We ran DFT-PBEsol on Ir2TlGe2 in P-3m1 and found that its heat of formation is 0.1 eV/atom.

When Cs2ZrPCl in #187 is calculated with DFT-PBEsol, the heat of formation is -0.8 eV/atom.

We ran SevenNet-0 (machine-learned potential) on PbSnS2 in #14 and found that its heat of formation is -0.5 eV/atom.

When double perovskite LiSr2ReO6 in #225 is calculated with DFT-PBEsol, the heat of formation is -2.4 eV/atom.

We ran DFT-PBEsol on CdMn3Te4 in #164 (in the ferromagnetic phase) (remark: doubtful: it includes the strain energy of another functional's geometry) and found that its heat of formation is 0.0 eV/atom.

We ran MACE-MPA-0 (machine-learned potential) on CsICl2 in #166 and found that its heat of formation is -1.3 eV/atom. Measurements on CsICl2 (R-3m) find a formation enthalpy of -511 kJ/mol (powder, reaction calorimetry with aqueous silver nitrate).

When wolframite-type ScTaO4 is calculated with DFT-PBEsol, the heat of formation is -3.3 eV/atom.

When HgAl2S4 in #111 is calculated with DFT (LDA) (remark: doubtful: it includes the strain energy of another functional's geometry), the heat of formation is -1.0 eV/atom.

We ran DFT-PBE on Tm2Co2Sn in #55 and found that its heat of formation is -0.4 eV/atom.

We ran PET-OMAD-S (machine-learned potential) on TaPtAl2 in #139 and found that its heat of formation is -0.3 eV/atom.

When HfZr2MoO8 in #115 is calculated with DFT-r2SCAN (remark: doubtful: it includes the strain energy of another functional's geometry), the heat of formation is -3.3 eV/atom.

When Pb2ZrTiO6 in P4/mmm is calculated with DFT-PBE (remark: doubtful: it includes the strain energy of another functional's geometry), the heat of formation is -2.3 eV/atom.

When CsAgCl2 in Cmcm is calculated with revPBE+D3(BJ), the heat of formation is -1.3 eV/atom.

When Co3PtSi4 in #146 is calculated with DFT (LDA), the heat of formation is -0.6 eV/atom.

We ran DFT (LDA) on Zr6Al2CO in C2/m and found that its heat of formation is -1.1 eV/atom.

When ZrC in #194 is calculated with PET-MAD-S 1.6 (machine-learned potential), the heat of formation is -0.9 eV/atom. In the lab, ZrC (Fm-3m) shows a formation enthalpy of -207.1 kJ/mol, or -1.073 eV/atom (298 K).

When MgCd2HgTe4 in Cm is calculated with DFT-PBE, the heat of formation is -0.5 eV/atom.

We ran DFT-PBE on CdBe4S4Te in R3m and found that its heat of formation is -0.7 eV/atom.

When Sr2SnTiO6 in Pmm2 is calculated with DFT-r2SCAN, the heat of formation is -2.9 eV/atom.

We ran PET-OMat-S (machine-learned potential) on MoAs in #194 and found that its heat of formation is -0.2 eV/atom.

When Ta3NbP4 in #47 is calculated with DFT-PBE, the heat of formation is -0.5 eV/atom.

We ran DFT-PBEsol on BiScAl2O6 in #146 and found that its heat of formation is -2.7 eV/atom.

When FeCoB2 in #11 is calculated with WC, the heat of formation is -0.4 eV/atom.

When Ta3Co2Ga6 in #59 is calculated with DFT-PBE, the heat of formation is -0.2 eV/atom.

We ran SCAN on TaIrAl2 in I-4m2 (remark: doubtful: it includes the strain energy of another functional's geometry) and found that its heat of formation is -0.6 eV/atom.

We ran PET-OMat-S (machine-learned potential) on cubic Laves phase TiCo2 and found that its heat of formation is -0.3 eV/atom.

We ran PW91 on SrHgPI in #25 and found that its heat of formation is -0.9 eV/atom.

We ran vdW-DF-cx on Lu2Ru3Fe3Si4 in #10 (remark: doubtful: it includes the strain energy of another functional's geometry) and found that its heat of formation is -0.6 eV/atom.

We ran DFT-r2SCAN on CoNi3Ge4 in #6 (remark: doubtful: it includes the strain energy of another functional's geometry) and found that its heat of formation is -0.2 eV/atom.

When Ru8SiGe3 in P-6m2 is calculated with DFT-PBEsol (remark: doubtful: it includes the strain energy of another functional's geometry), the heat of formation is 0.0 eV/atom.

We ran SevenNet-0 (machine-learned potential) on RbTlSnF6 in P3m1 and found that its heat of formation is -2.5 eV/atom.

We ran rSCAN on AlSb in #194 (remark: doubtful: it includes the strain energy of another functional's geometry) and found that its heat of formation is 0.0 eV/atom. Experimentally, AlSb (F-43m) has a formation enthalpy of -50.2 kJ/mol.